With r2SCAN, we obtain for 3R-GaAgO$_2$ a unit-cell edge length a of 2.989 angstrom and a c of 18.633 angstrom. Measurements on it find a = 2.989, c = 18.523 Å (3-layer polytype, powder XRD).
With PBE+U, we obtain for marcasite-type FeSe$_2$ (Pnnm) a unit-cell edge length a of 5.162 angstrom, a lattice constant b of 6.315 angstrom and a c of 3.966 angstrom. Measurements on it find a = 4.789, b = 5.777, c = 3.579 Å (148 K, diffraction, on the paper's own axes).
With revTPSS, we obtain for garnet-type Al$_2$Co$_3$Si$_3$O$_{12}$ a unit-cell edge length a of 11.462 angstrom. When it is measured, a = 11.459 Å (diffraction).
Calculations on Pb4V2O4(Se2O5)(SeO3)4 (Fdd2) with revPBE+D3 (remark: D3 may have made this false) yield a unit-cell edge length a of 12.517 angstrom, a lattice constant b of 25.321 angstrom and a c of 13.129 angstrom. When it is measured, a = 12.215, b = 25.029, c = 13.015 Å (296 K, diffraction, on the paper's own axes).